Compound  Symmetry  System  Method  Remark  Volume [Å³ per atom]  experiment
ordered Hf₀.₅Zr₀.₅O₂  I4₁/a  -  TM  -  11.2  -
FeAl  Cmcm  -  HSE  -  13.6  FeAl (Pm-3m): volume 12.32 Å³/atom (diffraction)
LiAu₂BiCl₆  R3̄  -  SevenNet-0+D3(BJ) (machine-learned potential)  -  23.6  -
In₄AlAs₃Sb₂  R3m  -0.75% (0001) biaxial strain  r²SCAN  -  29.6  -
AlB₂N₂P  P3m1  -  r2SCAN+D3(BJ)  -  10.3  -
In₄GeBi₂S  I4̄2m  -  LDA  -  31.5  -
Ti4AuSiN2  P-6m2  -  r2SCAN+SOC  -  12.8  -
VFeIrPt  Pmmm  -  r²SCAN  doubtful  13.8  -
PtSSe  C2/m  -  LDA  -  20.3  -
K₄OBrI  I4mm  -  LDA  -  29.9  -
PdCu4  I4/m  +1.5% uniaxial strain along [001]  GGA-PBEsol  -  12.1  unstrained PdCu4 (P42/m): volume 12.44 Å³/atom (diffraction)
ordered Mg₀.₅Zn₀.₅O  R3̄m  -  MACE-MPA-0 (machine-learned potential)  -  9.9  -
Pt₅Au  P4/mmm  at a pressure of 10 GPa  GGA-PBEsol  -  14.8  -
CsRbSe  P4/nmm  -  HSE  -  43.4  -
B1 SrS  -  -  PET-MAD-S 1.6 (machine-learned potential)  -  27.7  volume 27.14 Å³/atom (diffraction)
AgHfVO₅  C2/c  -  HISS  -  14.4  -